Calculated properties

According to DFT (PBEsol), ScNiSn [F-43m] has an average volume per atom of 19 A^3/atom. When ScNiSn (Pnma) is measured, the volume is 18.03 Å³/atom (diffraction).
According to HSE06 hybrid DFT, Mg2HfZrRh4 [P4/mmm] (remark: doubtful: it includes the strain energy of another functional's geometry) has a ΔEf of -1.0 eV/atom.
According to SevenNet-0 (machine-learned potential), Ca2AlBiO6 [I4/m] has an average volume per atom of 12 A^3/atom.
According to r²SCAN+D3(BJ), Y2In2Se3S3 [P1] has an average electron effective mass of 0.38 m₀.
According to MGGAC, orthorhombic K2MgTe2 [Ibam] has an average electron effective mass of 0.29 m₀.
According to r2SCAN meta-GGA, rhombohedral Cd6S3Se2Te [R3m] has a harmonic average of the effective mass of holes over crystal directions of 0.310 m₀.
According to r2SCAN meta-GGA, orthorhombic KVBr5Cl [Imm2] (remark: doubtful) has an average electron effective mass of 2.07 m₀.
At the r²SCAN+SOC level, HfAgGa [Amm2] shows a mean density of states in a window of roughly ±0.4 eV centred on EF of 0.490 states/eV per atom.
At the HSE06 hybrid DFT level, orthorhombic ordered CdS0.2Te0.8 [Imm2] shows a calculated minimum direct band gap of 1.335 eV.
At the PET-OMAD-S (machine-learned potential) level, cubic YSc3Ag4 [Im-3m] shows a bulk modulus B0 of 80 GPa.
According to r2SCAN meta-GGA, rhombohedral Ga5N3As2 [R3m] has an average volume per atom of 15 A^3/atom.
According to r2SCAN meta-GGA, half-Heusler TiPtGe has a lowest q = 0 optical phonon frequency ν_opt (minus sign if imaginary) of 197.4 cm-1, an isotropic average of the lattice thermal conductivity tensor at 300 K of 26.96 W/mK and an isotropic average of the lattice thermal conductivity tensor at 300 K in the absence of isotopic disorder of 27.85 W/mK.